crystal, space group, case, method, remark, result, expt.
Zn3IrTa4, Pmmm, -, GGA-PBEsol, -, density of states within about 0.2 eV of the Fermi level 0.514 states/eV per atom, -
In2Lu, P6/mmm, -, WC, doubtful: it includes the strain energy of another functional's geometry, formation energy -0.35 eV per atom, -
SnGe5N8, F-43m, on the lattice of SnSi5N8, GLLB-SC, -, computed band gap 4.76 eV, -
AlLiSe2, I-42d, -, HSE12, -, computed smallest direct gap 4.280 eV, "AlLiSe2 (Pna21): band gap = 3.6 eV (powder, optical band gap)"
PbInTlCaCl6, R3, -, PET-OMat-S (machine-learned potential), -, volume 33.1 Å³ per atom, -
Ni2Ir4W5Mo, Cm, biaxially strained by -2.4% in the (001) plane, r²SCAN, -, volume 14.1 Å³ per atom, -
Ga2Au2CaSr, P-3m1, -, OFR2, -, formation energy -0.69 eV per atom, -
In2Se, Fmm2, -, r²SCAN, -, density 5.960 g/cm³; mean distance to the nearest neighbour 2.902 Å; lattice constant a 4.324 Å; lattice constant b 12.04 Å; lattice constant c 6.606 Å; mean distance from the Se site to its 6 nearest neighbours 2.966 Å, In2Se (phase not stated): density = 6.17 g/cm³